CaZn5O6 (space group P31m) by rigid-ion Morse (force field) (remark: without LO-TO splitting) -> highest zone-center phonon 689 cm-1
WCl₃ (space group R3̄c) by LDA (remark: doubtful: a missing or small moment may come from starting with too little spin, or none; without LO-TO splitting) -> highest zone-center phonon 399 cm-1
Ta₂NbWRu₂ (space group Cmmm), under 5 GPa by HSE06 (remark: without LO-TO splitting) -> highest zone-center phonon 252 cm-1
Pb₂Zn₂S₃Se (space group R3m) by PET-OMAD-S (machine-learned potential) (remark: without LO-TO splitting) -> highest zone-center phonon 307 cm-1
HgCu₄ (space group I4/m) by WC (remark: without LO-TO splitting) -> highest zone-center phonon 218 cm-1
TlSeS (space group P2₁/c) by PBEsol (remark: without LO-TO splitting) -> highest zone-center phonon 304 cm-1
W2B (space group I4/mcm), +3% uniaxial strain along [100] by HSE06 (remark: without LO-TO splitting) -> highest zone-center phonon 595 cm-1
Al2B2P3As (space group P3m1), +4.5% shear strain between [0001] and [11-20] by r2SCAN (remark: without LO-TO splitting) -> highest zone-center phonon 729 cm-1
Ca2PdAu (space group Fm-3m), +1% biaxial strain in the (110) plane, other dimensions held by SOGGA (remark: without LO-TO splitting) -> highest zone-center phonon 216 cm-1
PtPd₂Si₄ (space group R3̄m), under 3 GPa by PBEsol (remark: without LO-TO splitting) -> highest zone-center phonon 350 cm-1
SrZnO₂ (space group Cmcm) by PBEsol (remark: without LO-TO splitting) -> highest zone-center phonon 641 cm-1
AgGaPH (space group P3m1) by PET-MAD-S 1.6 (machine-learned potential) (remark: without LO-TO splitting) -> highest zone-center phonon 1414 cm-1
LaAg₃Si₂ (space group Cmmm) by PBEsol (remark: without LO-TO splitting) -> highest zone-center phonon 282 cm-1
Zr₃N₂ (space group R3̄m) by HSE06 (remark: without LO-TO splitting) -> highest zone-center phonon 500 cm-1
Zr₂CrN (space group R3̄m) by HSE06 (remark: without LO-TO splitting) -> highest zone-center phonon 514 cm-1
ordered Hf₀.₅Zr₀.₅Al (space group Amm2) by PBEsol (remark: without LO-TO splitting) -> highest zone-center phonon 398 cm-1
zircon-type LuPO₄ (space group I4₁/amd), under 8 GPa by r2SCAN (remark: without LO-TO splitting) -> highest zone-center phonon 1111 cm-1 [experiment: LuPO4 (I41/amd) at ambient pressure: highest zone-centre phonon = 1069 cm⁻¹ (single crystal, polarized micro-Raman at room temperature)]
BTaO₄ (space group F4̄3m) by r2SCAN (remark: without LO-TO splitting) -> highest zone-center phonon 1163 cm-1
Cu₂CdSnS₂Se₂ (space group Fmm2) by PET-OMat-S (machine-learned potential) (remark: without LO-TO splitting) -> highest zone-center phonon 291 cm-1
CaSiF6 (space group R-3) by r2SCAN+D3(BJ)-ATM (remark: without LO-TO splitting) -> highest zone-center phonon 720 cm-1
alpha-Bi₂SeO₅, +1.6% [001] uniaxial strain, lateral dimensions fixed by MACE-MPA-0+D3(BJ) (machine-learned potential) (remark: without LO-TO splitting) -> highest zone-center phonon 771 cm-1
In₂Al₃As₃P₂ (space group R3m), biaxially strained by -1% in the (0001) plane by r2SCAN (remark: without LO-TO splitting) -> highest zone-center phonon 453 cm-1
Cs₂VMnF₆ (space group Fm3̄m) by HSE06 (remark: without LO-TO splitting) -> highest zone-center phonon 436 cm-1
Cu₂HgSiS₄ (space group Pc) by r2SCAN (remark: without LO-TO splitting) -> highest zone-center phonon 512 cm-1